First-principles data

Q: What does DFT (PBEsol) give for trigonal TiSiC2 (#156) ((0001) in-plane biaxial strain of +2%)?
A: The theoretical band gap is 0.8 eV.

Task: estimate the DFT (LDA) result for rock-salt indium nitride.
Answer: theoretical band gap 0.3 eV
In experiments on InN (P63mc), the band gap is 0.7 eV (300 K, direct).

Task: estimate the hybrid DFT (HSE06) result for cubic silver oxide (#224).
Answer: theoretical band gap 1.2 eV
In the lab, Ag2O (Pn-3m) shows a band gap of 1.2 eV (300 K).

Q: What does DFT (PBEsol) give for orthorhombic CsYHgSe3 (#63) ((001) in-plane biaxial strain of -1%)?
A: The theoretical band gap is 1.4 eV.
Experiment gives unstrained CsYHgSe3 (orthorhombic, Cmcm) a band gap of 2.54 eV (single crystal, (001) face, measured on (001) crystal face).

Q: What does hybrid DFT (HSE06) give for orthorhombic TaSbO5 (#38)?
A: The theoretical band gap is 2.8 eV.

Task: estimate the HSE06@PBE result for K2NiF4-type dicalcium silicate ((110) in-plane biaxial strain of -1%).
Answer: theoretical band gap 6.5 eV

Task: estimate the DFT (r2SCAN) result for a sheet of Re2S3Se.
Answer: theoretical band gap 0.0 eV

Task: estimate the HSE06@PBE result for tetragonal potassium tetrafluorogallate (#140) (cell parameters taken from KAuF4).
Answer: theoretical band gap 6.7 eV

Task: estimate the DFT (r2SCAN) result for tetragonal Y2ScInN4 (#119).
Answer: theoretical band gap 1.2 eV

Task: estimate the DFT (PBE) result for C40 chromium disilicide (uniaxially strained by +2.4% along [0001]).
Answer: theoretical band gap 0.4 eV
As measured, unstrained CrSi2 (P6222) has a band gap of 0.35 eV.

Task: estimate the DFT (PBEsol) result for Mg2CaHgO4 (R3m).
Answer: theoretical band gap 1.2 eV

Task: estimate the PBE0@PBE result for hexagonal Ba3ReH7 (#194) (cell parameters taken from Sr3ReH7).
Answer: theoretical band gap 1.9 eV

Q: What does DFT (LDA) give for tetragonal strontium hafnate (#140)?
A: The theoretical band gap is 4.0 eV.
Measurements on SrHfO3 (cubic perovskite, Pm-3m) find a band gap of 6.1 eV.

Task: estimate the hybrid DFT (HSE06) result for monoclinic Ga4Se3Te3 (#10).
Answer: theoretical band gap 0.0 eV

Q: What does hybrid DFT (HSE06) give for Sb2S3 (R-3m) (-1.2% biaxial strain in the (0001) plane)?
A: The theoretical band gap is 0.6 eV.
Measurements on unstrained Sb2S3 (Pnma) find a band gap of 1.78 eV (298 K, direct).

Q: What does DFT (PBE) give for tetragonal Ge5STe4 (#139) (at p = 4 GPa)?
A: The theoretical band gap is 0.0 eV.

Q: What does HSE06@PBE give for trigonal CdZnSe2 (#156) (uniaxially strained by -2% along [1-100])?
A: The theoretical band gap is 1.6 eV.
Measurements on unstrained CdZnSe2 (alloy, F-43m) find a band gap of 2.1 eV (experimental value quoted from Adachi's 2009 compilation).

Q: What does DFT (PBEsol) give for orthorhombic Mn2Co3Ni3 (#25)?
A: The theoretical band gap is 0.0 eV.

Q: What does DFT (PBE) give for cubic Tl2InScF6 (#225)?
A: The theoretical band gap is 1.9 eV.

Task: estimate the HSE06@PBE result for CaCd2ZnO4 (Pm) (+2.4% shear strain between [010] and [001]).
Answer: theoretical band gap 2.0 eV

Q: What does hybrid DFT (HSE06) give for orthorhombic HfZr2TiO8 (#65) ((001) in-plane biaxial strain of -3%)?
A: The theoretical band gap is 4.2 eV.

Q: What does GW (G₀W₀@PBEsol) give for wurtzite aluminum antimonide (#186)?
A: The theoretical band gap is 1.5 eV.
As measured, AlSb (sphalerite, F-43m) has a band gap of 1.6 eV (298 K).

Q: What does DFT (PBEsol) give for tetragonal Sc6AlB2Sb (#123)?
A: The theoretical band gap is 0.0 eV.

Q: What does DFT (r2SCAN) give for YSc4Al2N7 (I4mm)?
A: The theoretical band gap is 0.2 eV.